According to PET-OMAD-S (machine-learned potential), TaN (I41md) has an elastic constant C44 of 180.3 GPa, a Poisson's ratio (Hill average) of 0.242, a longitudinal speed of sound in a polycrystal of 6.117 km/s, a transverse speed of sound in a polycrystal of 3.570 km/s and an elastic Debye temperature of 535.6 K.

According to DFT-PBEsol, zinc-blende CdSe (F-43m) (+0.8% equibiaxial strain in (111)) has a mean electron mass of 0.05 electron masses. When CdSe (F-43m) is measured, the electron mass is 0.119 m_e (film, doped, 10.5 nm, 4.2 K, cyclotron resonance).

At the DFT-PBE level, rock-salt PbTe (Fm-3m) shows a volume of 35.3 Å³ per atom. Experimentally, PbTe (Fm-3m) has a volume of 33.36 Å³/atom (120 K, diffraction).

At the DFT-PBE level, cubic BAs (F-43m) (-1.5% equibiaxial strain in (001)) shows a volume of 13.6 Å³ per atom. Experimentally, unstrained BAs (F-43m) has a volume of 13.63 Å³/atom (diffraction).

According to hybrid DFT (HSE06), half-Heusler HfPtGe has a theoretical band gap of 1.66 eV.

At the DFT (LDA) level, wurtzite ZnSe (P63mc) shows an energy of formation of -0.57 eV per atom. As measured, ZnSe (F-43m) has a formation enthalpy of -163 kJ/mol (298 K).

At the DFT-PBEsol level, Y2InN3 (P-3m1) (remark: without LO-TO splitting) shows a top optical phonon of 561 cm⁻¹.

At the GW (G0W0@PBE) level, cubic SrF2 (Fm-3m) shows a theoretical smallest direct gap of 10.35 eV.

According to DFT-PBEsol, Hf2Al (I4/mcm) has a density of 10.74 g/cm³, a mean distance to the nearest neighbour of 2.785 Å, a lattice constant a of 6.766 Å, a lattice constant c of 5.186 Å and a mean distance from the Al site to its 10 nearest neighbours of 2.823 Å. Experiment gives Hf2Al (I4/mcm) a density of 10.283 g/cm³ (X-ray) and a = 6.785, c = 5.385 Å (CuAl2 type).

According to DFT-PBEsol, L12 ScAl3 (at the lattice parameters of ScGa3) has a mean distance to the nearest neighbour of 2.863 Å and a mean distance from the Al site to its 12 nearest neighbours of 2.863 Å.

At the DFT (LDA) level, Al2PSb (P-4m2) (under uniaxial strain of +0.75% in the [001] direction) shows a volume of 24.2 Å³ per atom.

At the DFT-PBEsol level, Sc3InN4 (I4/mmm) (remark: doubtful) shows a lowest optical phonon at the zone centre (negative if imaginary) of 169.1 cm⁻¹ and a mean Grüneisen parameter at 300 K of 1.882.

At the DFT-PBEsol level, matlockite (PbFCl) (P4/nmm) (remark: without LO-TO splitting) shows a top optical phonon of 288 cm⁻¹.

According to mBJ, rhombohedral NaN3 has a hole mass (harmonic mean over directions) of 2.954 m_e.

According to DFT (LDA), omeiite (OsAs2) (Pnnm) (remark: doubtful) has a mean electron mass of 0.29 electron masses.

At the DFT (LDA) level, AlAs (under uniaxial strain of +1.5% in the [001] direction) shows a theoretical band gap of 1.46 eV. In experiments on unstrained AlAs (F-43m), the band gap is 2.16 eV (approximate).